HfZrO₄ (I4₁/a)
functional: HSE06
theoretical bandgap energy: 6.0 eV

MgZnTe2 (Pmc21), (110) surface, 11.6 Å film
functional: HSE06@PBE
theoretical bandgap energy: 2.7 eV

(11-20) BaTlSiH surface (P3m1), 4.5 Å film
functional: HSE06@PBE
theoretical bandgap energy: 0.6 eV

TaC, (110) film, about 8 Å thick, with Zr for the outermost Ta
functional: optB88-vdW
theoretical bandgap energy: 0.0 eV

(100) BiSi₂TaO₈ surface (I-4m2), 10.3 Å film
functional: HSE06@PBE
theoretical bandgap energy: 3.9 eV

HfS2 (P63/mmc)
functional: HSE06
theoretical bandgap energy: 0.7 eV
lab value: HfS2 (C6): band gap = 1.96 eV (indirect)

TaMoSe₂S₂, 2D sheet
functional: LDA
theoretical bandgap energy: 0.0 eV

stishovite (SiO₂) (P4₂/mnm)
functional: PBE+D3(BJ)
theoretical bandgap energy: 5.4 eV
lab value: optical gap = 8.75 eV (single crystal, 290 K, optical absorption threshold)

PbBr₂ (P3m1), 2D sheet, 2 layers
functional: HSE06@PBE
theoretical bandgap energy: 3.4 eV
lab value: bulk PbBr2 (Pnma): band gap = 4.1 eV (8 K, two-photon excitation spectroscopy)

PbGeSe₂ (P2₁/m)
functional: rVV10
theoretical bandgap energy: 0.3 eV

sinoite (Si₂N₂O), (010) surface plane, 5.5 Å film
functional: HSE06@PBE
theoretical bandgap energy: 4.1 eV

BiSbAs2O10 (P-1)
functional: HSE06
theoretical bandgap energy: 2.5 eV

Zr₄S₄TeSe₃, 2D sheet
functional: HSE06
theoretical bandgap energy: 1.0 eV

BaSc₂HfO₆ (Pmc2₁)
functional: r2SCAN
theoretical bandgap energy: 4.1 eV

SrCd2P2 (P-3m1), (0001) surface, 14.6 Å film
functional: WC
theoretical bandgap energy: 0.6 eV
lab value: SrCd2P2 (P-3m1): band gap = 1.29 eV (a direct gap, at 298 K, by photoluminescence, on a powder)

GeSb2Te4 (R3m), sheet, 2 layers
functional: HSE06
remark: doubtful: the gap is so narrow that the bands may be crossed or inverted
theoretical bandgap energy: 0.1 eV

ferroelectric orthorhombic ZrO₂
functional: HSE06@PBE
theoretical bandgap energy: 5.8 eV
lab value: ZrO2 (P21/c): band gap = 5.5 eV

A-type Y2O3 (P-3m1), (0001) surface, 11.8 Å film
functional: LDA
theoretical bandgap energy: 4.3 eV
lab value: bulk Y2O3 (Ia-3): band gap = 5.6 eV (approximate value)

TlAlPAs (P3m1), (11-20) surface, 6.2 Å film
functional: PBE0@PBE
theoretical bandgap energy: 2.0 eV

3R-WS₂ (R3m)
functional: PBE+D3(BJ)
theoretical bandgap energy: 0.9 eV
lab value: optical gap = 2.07 eV (3R)

NiSb₂Te₄ (R-3m), 2D sheet, 1 layer
functional: vdW-DF-C09
theoretical bandgap energy: 0.0 eV

KRbY₂Cd₂As₄ (Cm)
functional: HSE06@PBE
theoretical bandgap energy: 1.4 eV

lautite (CuAsS), (010) surface plane, 5.7 Å film
functional: PBE
theoretical bandgap energy: 0.9 eV

Sc₄AlInN₆ (Pm)
functional: LDA
theoretical bandgap energy: 0.8 eV

Ge₂Si₃ (C2/m)
functional: PBE
theoretical bandgap energy: 0.5 eV

(001) alpha-SrSi₂ surface, 8.1 Å film
functional: HSE06+D3(BJ)-ATM
theoretical bandgap energy: 0.0 eV
lab value: bulk SrSi2 (P4332): band gap = 0.04 eV (polycrystal, electrical transport)

HgZnSe₂ (R3m)
functional: PBE+D3(BJ)
theoretical bandgap energy: 0.0 eV

scheelite-type NaO4I (I41/a)
functional: r2SCAN
theoretical bandgap energy: 2.7 eV

(110) PbSn₄Se₅ surface (I4/mmm), 9.0 Å film
functional: HSE03
theoretical bandgap energy: 0.6 eV

ZrTaS₄ (P2/m)
functional: LDA
theoretical bandgap energy: 0.0 eV

Rb₂SnO₂ (P2₁2₁2₁)
functional: PBE
theoretical bandgap energy: 2.2 eV

Ba₄Zr₂HfTiO₁₂ (I4mm)
functional: PBEsol
theoretical bandgap energy: 2.7 eV